{"formula": "ceria (CeO2)", "sg": "Fm-3m", "case": "+2% uniaxial strain along [110], other dimensions held", "experiment": "unstrained CeO2 (fluorite, Fm-3m): band gap 3.2 eV (single crystal, UV-visible absorption)", "xc": "HSE06", "calculated VBM–CBM gap [eV]": 3.32}
{"formula": "hafnium zirconium oxide HfZrO4", "sg": "Pmma, orthorhombic", "xc": "PBE+U", "hole effective mass mh* harmonically averaged over directions [m_0]": 2.622}
{"formula": "Pb5S2Te3", "sg": "I4/mmm, tetragonal", "xc": "PBEsol", "lattice parameter a [Å]": 4.436, "c-axis lattice parameter [Å]": 31.03, "D_calc [g/cm3]": 8.067, "mean distance to the closest neighbouring atom [Å]": 2.998}
{"formula": "scandium gallium aluminum nitride ScGa2Al3N6", "sg": "Cm, monoclinic", "xc": "MACE-MPA-0 (machine-learned potential)", "G_VRH [GPa]": 91.67, "VRH-averaged elastic modulus E [GPa]": 231.6}
{"formula": "Pt-Ag-Cu compound PtAgCu4", "sg": "Cm, monoclinic", "xc": "PBEsol", "D(E) averaged from about 0.2 eV below to about 0.2 eV above EF [states/eV per atom]": 0.307}
{"formula": "iridium nickel germanide Ir4Ni2Ge3", "sg": "Amm2, orthorhombic", "xc": "PBEsol", "D_calc [g/cm3]": 15.17, "mean distance to the closest neighbouring atom [Å]": 2.482, "lattice parameter a [Å]": 2.807, "lattice constant b [Å]": 12.13, "c-axis lattice parameter [Å]": 7.097, "mean distance between the Ir site and its first-shell neighbors [Å]": 2.658}
{"formula": "Mo2S3Se", "sg": "P3m1, trigonal", "xc": "GFN1-xTB (tight binding)", "remark": "doubtful: it relaxed to a cell whose proportions differ from the given one's by over 8%", "atomic volume [Å3/atom]": 18.5}
{"formula": "Fe-Ag compound FeAg3", "sg": "Pm-3m, cubic", "case": "on the lattice of AlAg3", "xc": "PET-OMat-S (machine-learned potential)", "frequency of the lowest Γ-point optical mode (negative values denote imaginary frequencies) [1/cm]": 89.41}
{"formula": "Si4GeSn3", "sg": "Cmm2, orthorhombic", "case": "-0.8% biaxial strain in the (001) plane", "xc": "PET-OMAD-S (machine-learned potential)", "atomic volume [Å3/atom]": 25.1}
{"formula": "Ti-W-Al compound TiWAl", "sg": "P-6m2, hexagonal", "xc": "EAM (force field)", "bulk modulus [GPa]": 135}
{"formula": "AgAsO3", "sg": "R3m, rhombohedral", "experiment": "AgAsO3 (Pca21): volume 13.57 Å³/atom (diffraction)", "xc": "PBEsol", "remark": "doubtful", "atomic volume [Å3/atom]": 14.0}
{"formula": "TaO2F", "sg": "P4/mmm, tetragonal", "xc": "PET-OMAD-S (machine-learned potential)", "atomic volume [Å3/atom]": 15.1}
{"formula": "lanthanum yttrium gallium oxide LaYGa2O6", "sg": "P4/mmm, tetragonal", "xc": "PET-OMat-S (machine-learned potential)", "remark": "without LO-TO splitting", "top zone-centre optical mode [1/cm]": 757}
{"formula": "GeSi2O6", "sg": "C2, monoclinic", "case": "+1% biaxial strain in the (001) plane", "xc": "rigid-ion Morse (force field)", "energy difference ΔE with respect to the unstrained lattice [meV atom⁻¹]": 0.627, "mean in-plane stress σ∥ (positive = tensile) [GPa]": 0.722}
{"formula": "Zn4S3Se", "sg": "P3m1", "case": "+0.5% biaxial strain in the (11-20) plane", "xc": "PBEsol", "(11-20) out-of-plane strain [%]": -0.424}
{"formula": "copper indium gallium oxide Cu2InGaO4", "sg": "Pmma, orthorhombic", "case": "+3% uniaxial strain along [001]", "xc": "SevenNet-0+D3(BJ) (machine-learned potential)", "atomic volume [Å3/atom]": 12.7}